DFT results

HSEsol+SOC gives BaPt2Y [P4/mmm] (on the lattice of CaYPt2) a density of states within about 0.2 eV of the Fermi energy of 0.310 states/eV per atom and a ⟨vF⟩ of 7.233 10⁵ m/s.

HLE17 gives Cs2AgAlCl6 [Fm-3m] (on the lattice of Cs2KAlCl6) a calculated band gap of 3.4 eV.

PET-OMAD-S (machine-learned potential) gives In3Al2GaP6 [C2/m] a vt (polycrystal) of 3.160 km/s and a θD from the mean sound velocity of 397.7 K.

rMS-RPBEl gives AsCuMg [P4/nmm] a V/N of 17 Å^3/atom. As measured, it has a volume of 16.31 Å³/atom (diffraction).

r²SCAN predicts that BaCa4Cd [P4/mmm] has a V/N of 41 Å^3/atom.

LDA (VWN) gives Al3Hf2Ir [R-3m] a calculated band gap of 0.0 eV.

r²SCAN predicts that CdCu2SSe3Si [Cm] (-0.8% uniaxial strain along [100]) has a V/N of 21 Å^3/atom.

GGA-PBEsol predicts that CaCuGe2Ru [I-4m2] has a K0 of 101 GPa.

optPBE-vdW predicts that calcite-type magnesium carbonate (at 5 GPa) has a V/N of 9 Å^3/atom. In the lab, MgCO3 (R-3c) at ambient pressure shows a volume of 9.31 Å³/atom (diffraction).

GGA-PBEsol predicts that TlBiTe2 (thallium bismuth ditelluride) [R3m] has an E_f of -0.3 eV atom⁻¹.

LDA predicts that ordered Ba0.25Sr0.75ClI [I4mm] (remark: doubtful) has a directional harmonic mean hole mass ⟨1/mh*⟩⁻¹ of 0.580 m_0.

GGA-PBEsol predicts that ordered Hg0.2Zn0.8Se0.8Te0.2 [Imm2] has a V/N of 25 Å^3/atom.

LDA predicts that MgPb2S2Se [I4/mmm] (at 4 GPa) has a V/N of 22 Å^3/atom.

rMS-RPBEl gives Bi2Ga3In2P3 [R3m] a V/N of 27 Å^3/atom.

r²SCAN predicts that Al3AsN2 [P3m1] (remark: without LO-TO splitting) has an ω_max(Γ) of 712 cm-1.

LDA gives ordered Pb2CdS1.5Se1.5 [C2/m] (+0.75% uniaxial strain along [010]) an E_strain of 0.315 meV atom⁻¹ and a uniaxial stress (tension positive) of 0.557 GPa.

r²SCAN predicts that Pt5In [C2/m] has a V/N of 16 Å^3/atom.

PBE0 gives LiAgSc2Se3Te [P1] a calculated band gap of 3.2 eV.

GGA-PBEsol gives GaMgNiSr [R3m] a wavenumber of the lowest-lying optical phonon at the Brillouin zone centre (negative if imaginary) of 87.73 cm-1, a phonon resistivity ρph perpendicular to c at T = 300 K of 15.17 μΩ cm, a 300 K lattice-scattering resistivity along c of 71.14 μΩ cm, an electron-phonon coupling constant λ of 0.355 and an electron mean free path λ (300 K) of 7.470 nm.

QSGW predicts that ordered Zn0.5Hg0.5SnO3 [R3] (on the lattice of ZnHgPb2O6) has a calculated lowest direct bandgap of 2.001 eV.

HSE predicts that Ag2LiSbTe4 [I-42m] (remark: doubtful) has an average electron effective mass of 0.15 m_0.

MS2 predicts that Ge4SiSn [P3m1] has an E_f of 0.1 eV atom⁻¹.

r²SCAN+D3(BJ) predicts that TiV2SnS8 [P2/m] has a total magnetic moment per atom of 0.2 Bohr magnetons per atom.

GGA-PBEsol gives CuO6Sn2Zn [R3] a total magnetic moment per atom of 0.1 Bohr magnetons per atom.